When rhombohedral Mg2ScSbO6 (space group R3, no. 146) is calculated with r2SCAN meta-GGA (remark: without LO-TO splitting), the top zone-centre optical mode is 721 cm⁻¹. We ran r2SCAN meta-GGA on monoclinic La5YN6 (space group C2/m, no. 12) (remark: has imaginary modes; without LO-TO splitting) and found that its top zone-centre optical mode is 496 cm⁻¹. We ran r2SCAN meta-GGA on Mg2SnSiN4 (space group I-42m) (remark: without LO-TO splitting) and found that its top zone-centre optical mode is 779 cm⁻¹. We ran r2SCAN meta-GGA on trigonal MgGeTeO6 (space group P-31c, no. 163) (remark: without LO-TO splitting) and found that its top zone-centre optical mode is 751 cm⁻¹. We ran r2SCAN+rVV10 on tetragonal CaAg2F12 (space group P-4m2, no. 115) (remark: has imaginary modes; without LO-TO splitting) and found that its top zone-centre optical mode is 652 cm⁻¹. We ran r2SCAN meta-GGA on rhombohedral Ca3Hf3WN8 (space group R-3m, no. 166) (remark: has imaginary modes; without LO-TO splitting) and found that its top zone-centre optical mode is 703 cm⁻¹. We ran r2SCAN+rVV10 on orthorhombic BiSeI (space group Pnma, no. 62) (remark: without LO-TO splitting) and found that its top zone-centre optical mode is 191 cm⁻¹. Measurements on BiSeI (Pnma) find a highest zone-centre phonon of 181 cm⁻¹ (film, Raman). We ran r2SCAN meta-GGA on Na4OsH6 (space group R-3c) (remark: without LO-TO splitting) and found that its top zone-centre optical mode is 1817 cm⁻¹. We ran r2SCAN+U on monoclinic NiMnP2O7 (space group C2, no. 5) (remark: without LO-TO splitting) and found that its top zone-centre optical mode is 1120 cm⁻¹. We ran r2SCAN meta-GGA on tetragonal CuGa2AsSe2 (space group I-4m2, no. 119) (remark: without LO-TO splitting) and found that its top zone-centre optical mode is 269 cm⁻¹. We ran r2SCAN meta-GGA on tetragonal CaAlGeF (space group P4/nmm, no. 129) (remark: without LO-TO splitting) and found that its top zone-centre optical mode is 365 cm⁻¹. We ran r2SCAN meta-GGA on orthorhombic Gd3InO6 (space group Cmc21, no. 36) (remark: without LO-TO splitting) and found that its top zone-centre optical mode is 604 cm⁻¹. When CuCr2O6 (space group P-1) is calculated with r2SCAN+U (remark: without LO-TO splitting), the top zone-centre optical mode is 928 cm⁻¹. When rhombohedral CdBr2 (space group R-3m, no. 166) is calculated with r2SCAN+rVV10 (remark: without LO-TO splitting), the top zone-centre optical mode is 185 cm⁻¹. When trigonal LaAlTeO6 (space group P-31c, no. 163) is calculated with r2SCAN meta-GGA (remark: without LO-TO splitting), the top zone-centre optical mode is 779 cm⁻¹. When orthorhombic TiP2 (space group Pnma, no. 62) is calculated with r2SCAN meta-GGA (remark: without LO-TO splitting), the top zone-centre optical mode is 425 cm⁻¹.